- ZrMn6Ge6 (Immm): r²SCAN maximum on-site magnetic moment 2.50 μB, saturation magnetization 0.86 T, abs(P(EF)) 8 %, energy gain of the FM state over the most stable alternative spin configuration 30 meV per magnetic atom [measured: ZrMn6Ge6 (P6/mmm): ordered moment = 2.15 μB (for Mn, 2 K, neutron powder diffraction)]
- Mn₂RuPt₉ (P-3m1, no. 164): r²SCAN maximum on-site magnetic moment 4.16 μB, saturation magnetization 0.86 T, abs(P(EF)) 9 %, energy gain of the FM state over the most stable alternative spin configuration 23 meV per magnetic atom
- alpha-calcium chromite: r2SCAN+rVV10 maximum on-site magnetic moment 2.36 μB, saturation magnetization 0.00 T, energy gain of the FM state over the most stable alternative spin configuration -66 meV per magnetic atom [measured: CaCr2O4 (Pnma): ordered moment = 2.88 μB (for Cr, 1.5 K, neutron powder diffraction)]
- MnNi₃ (R-3m, no. 166): r²SCAN maximum on-site magnetic moment 3.53 μB, saturation magnetization 1.44 T, abs(P(EF)) 59 %, energy gain of the FM state over the most stable alternative spin configuration 52.8 meV per magnetic atom [measured: MnNi3 (alloy, Pm-3m): ordered moment = 3.2 μB (for Mn, Neutron diffraction); MnNi3 (L1_2, Pm-3m): saturation magnetisation = 1 T]